Simulation summary

CdRbClBr2 (P2_1/m, #11), +0.75% equibiaxial strain in (001) | PET-OMAD-S (machine-learned potential) | energy relative to the unstrained cell 0.215 meV/atom | mean in-plane stress, positive in tension 0.144 GPa
ZnSrCs2I2Br4 (I4/mmm, #139) | MACE-MPA-0 (machine-learned potential) | volume 40.3 Å³/atom
ZnCdMg2S4 (P-42m, #111) | PBEsol+U | static dielectric constant 7.9
Sr2CaSbBr2Cl (P4/mmm) | HISS (remark: without LO-TO splitting) | highest zone-center phonon 198 cm-1
BaRaCaWO6 (F-43m) | PBEsol (remark: without LO-TO splitting) | highest zone-center phonon 822 cm-1
Zn2MgAs2 (P-3m1, #164), fixed MgZn2P2 cell | HSE06 | calculated band gap 0.80 eV
In3Al2P3As2 (Imm2), -2% biaxial strain in the (001) plane | HSE06 | volume 24.0 Å³/atom
CaBiAsO6 (P312) | HSE06 (remark: doubtful: it includes the strain energy of another functional's geometry) | formation energy -1.53 eV/atom
Pt2Si2SO5 (Cm) | rVV10 (remark: doubtful) | hole mass (harmonic mean over directions) 0.769 m_e
SrPb5Se6 (C2/m) | r²SCAN0 | calculated band gap 2.20 eV
RuTiSi2 (Pmn2_1, #31) | PET-OMat-S (machine-learned potential) | formation energy -0.61 eV/atom
In3S2 (R-3m, #166), fixed Sc3S2 cell | PET-OMat-S (machine-learned potential) (remark: without LO-TO splitting) | highest zone-center phonon 241 cm-1
AlNi2Mo (P4/mmm, #123) | r2SCAN | elastic Debye temperature 501.9 K
Pd2SrAs2 (I4/mmm, #139) | SCAN (remark: doubtful: it includes the strain energy of another functional's geometry) | formation energy -0.86 eV/atom
TaHfSi (Ima2, #46) | MS2 | formation energy -0.58 eV/atom
Al4InAs2Sb3 (Cm, #8), +1% uniaxial deformation along [010] | PBEsol | volume 27.5 Å³/atom
HgCd2S2Se (Imm2, #44) | PBEsol+U | calculated band gap 0.21 eV
In2YCsBr6 (R3, #146), fixed CsLaIn2Br6 cell | r²SCAN+SOC | calculated smallest direct gap 3.555 eV
orthorhombic CrB, sheared by +0.75% between the [001] and [010] axes | HSE06 (remark: without LO-TO splitting) | highest zone-center phonon 845 cm-1
Pd2PtSn (P4/mmm) | rVV10 | lowest optical phonon at the zone centre (negative if imaginary) 91.66 cm⁻¹
ZrRuFePb (F-43m), on the lattice of ZrRuFeSn | PBEsol | lowest optical phonon at the zone centre (negative if imaginary) 176.4 cm⁻¹
CuSiO3 (Pmma), -0.5% biaxial strain in the (001) plane | r²SCAN-L (remark: not the ground state) | magnetic moment 0.20 μB/atom
AuI (P-3m1) | rVV10 | volume 31.5 Å³/atom [lab value: AuI (P42/ncm): volume 32.48 Å³/atom (diffraction)]
wurtzite SiGe, sheared by +3.6% between the [11-20] and [0001] axes | rSCAN | calculated smallest direct gap 0.697 eV
ZnCuBaAs2 (I-4m2, #119) | HISS+SOC | density of states within about 0.2 eV of the Fermi level 0.339 states/eV per atom
TlCuO2 (R-3m, #166) | HSE06 (remark: without LO-TO splitting) | highest zone-center phonon 628 cm-1
Pb2ZrS3Se3 (P3m1, #156) | rVV10 | volume 26.0 Å³/atom
SrBaTe2 (R-3m, #166), +1.5% uniaxial deformation along [11-20] | MACE-MPA-0 (machine-learned potential) | energy relative to the unstrained cell 1.179 meV/atom | uniaxial stress, positive in tension 0.616 GPa
L12 Pt3Fe, +1.5% uniaxial deformation along [110] | mBEEF (remark: not the ground state) | magnetic moment 1.11 μB/atom [lab value: unstrained Fe0.25Pt0.75 (alloy, Fm-3m): saturation moment per atom 0.94 μB (4.2 K, magnetization)]
CdSr2I6 (P-31m, #162) | PET-OMat-S+D3(BJ) (machine-learned potential) | formation energy -1.62 eV/atom
LuTaS4 (C2/c) | HSE06 | calculated band gap 1.13 eV
Al2Cd3Se6 (R3, #146) | r2SCAN | density 4.707 g/cm³ | mean distance to the nearest neighbour 2.465 Å | lattice constant a 7.266 Å | lattice constant c 20.03 Å | mean distance from Cd to its 4 nearest neighbours 2.645 Å